DFT results

1. Cd4CsP3 (space group R-3m): PET-OMat-S (machine-learned potential) shear modulus (Hill average) 20.63 GPa, Young's modulus (Hill average) 51.97 GPa, elastic constant C11 76.85 GPa, elastic constant C12 28.33 GPa, elastic constant C13 18.77 GPa, elastic constant C33 49.23 GPa
2. CsGeCl3 (caesium germanium chloride) (space group R3m): PET-OMAD-S (machine-learned potential) shear modulus (Hill average) 8.35 GPa, Young's modulus (Hill average) 20.13 GPa, elastic constant C11 21.43 GPa, elastic constant C12 5.33 GPa, elastic constant C13 7.27 GPa, elastic constant C33 19.69 GPa
3. ordered ZnS0.5Te0.5 (space group P3m1): SevenNet-0 (machine-learned potential) shear modulus (Hill average) 13.74 GPa, Young's modulus (Hill average) 37.84 GPa, elastic constant C11 69.71 GPa, elastic constant C12 44.99 GPa, elastic constant C13 35.79 GPa, elastic constant C33 89.26 GPa
4. cubic perovskite strontium titanium oxide: SevenNet-0 (machine-learned potential) shear modulus (Hill average) 98.94 GPa, Young's modulus (Hill average) 247.8 GPa, elastic constant C11 302.1 GPa, elastic constant C12 99.18 GPa, elastic constant C44 97.28 GPa, Poisson's ratio (Hill average) 0.252 [observed: shear modulus = 115 GPa, Young's modulus = 285 GPa, C11 = 318.1 GPa (single crystal, 293 K, ultrasonic), C12 = 104 GPa (cubic perovskite, resonant ultrasound spectroscopy), C44 = 123.6 GPa (single crystal, 293 K, ultrasonic), Poisson's ratio = 0.232 (bulk)]